r2SCAN+rVV10 run on TiHfCN [R3m] finished: D(E) averaged from about 0.2 eV below to about 0.2 eV above E_F = 0.279 states/eV per atom, ⟨v_F⟩ = 7.063 10⁵ m/s
r2SCAN+D3(BJ) run on CdI2-type tin diselenide finished: mean atomic volume = 26.3 Å³ per atom; vs measured: volume = 25.64 Å³/atom (diffraction)
PBE run on In3GaAl4O12 [R3], at 20 GPa finished: electron effective mass = 0.36 m_0
r2SCAN+rVV10 run on SiC (silicon carbide) [P-6m2], +1% uniaxial deformation along [1-100] finished: E_strained − E_unstrained = 2.121 meV per atom, applied uniaxial stress (σ > 0 for tension) = 4.883 GPa
PBEsol run on CoPt2Ni [Cmmm] (remark: not the ground state) finished: a = 5.357 Å, unit-cell parameter b = 7.167 Å, unit-cell edge length c = 2.684 Å, density = 16.37 g cm⁻³, average nearest-neighbor distance ⟨d_NN⟩ = 2.609 Å, shortest Pt–neighbor distance in the first coordination shell = 2.609 Å
PBEsol run on Sr2MnFeO6 [P4/mmm] finished: max. atomic spin moment m_s = 2.791 μ_B
MACE-MPA-0 (machine-learned potential) run on NiBi4 [P4/nbm] finished: B_0 = 45 GPa
LDA (VWN) run on ordered MnCd0.5Zn0.5 [P4/mmm] finished: D(E) averaged from about 0.2 eV below to about 0.2 eV above E_F = 0.866 states/eV per atom, ⟨v_F⟩ = 3.108 10⁵ m/s, spin polarisation of the electronic states near the Fermi level = -65.72 %, max. atomic spin moment m_s = 3.130 μ_B
PET-OMAD-S (machine-learned potential) run on WMo2 [P-3m1], -2.4% uniaxial deformation along [0001] finished: mean atomic volume = 15.3 Å³ per atom
PBE run on CoNi4Si10 [R-3m], +0.75% uniaxial strain along [0001] finished: average strain perpendicular to the loading direction = -0.174 %
r2SCAN run on CaN2 (calcium diazenide) [I4/mmm] finished: lowest zone-center optical phonon frequency (negative if imaginary) = 282.4 1/cm
r2SCAN run on Hf2Ti5IrSi8 [Pm], under biaxial strain of +2.4% in the (010) plane finished: longest Si–X distance (X = first-shell neighbor) = 3.102 Å, (010) out-of-plane strain = -1.891 %
PBE run on BaSrTiSnO6 [Pmmm], 2.5 GPa finished: electron effective mass = 0.40 m_0
LDA run on ordered WS1.5Se0.5 [Cm] finished: computed band gap = 0.77 eV
r2SCAN run on ordered NbS1.5Te0.5 [P3m1] finished: D(E) averaged from about 0.2 eV below to about 0.2 eV above E_F = 0.907 states/eV per atom
MACE-MPA-0 (machine-learned potential) run on MgSiO3 [C2/m], -3% biaxial strain in the (100) plane (remark: without LO-TO splitting) finished: highest Γ-point phonon frequency = 1014 1/cm; vs measured: unstrained MgSiO3 (R-3): highest zone-centre phonon = 802 cm⁻¹ (powder, 293 K, Raman spectroscopy)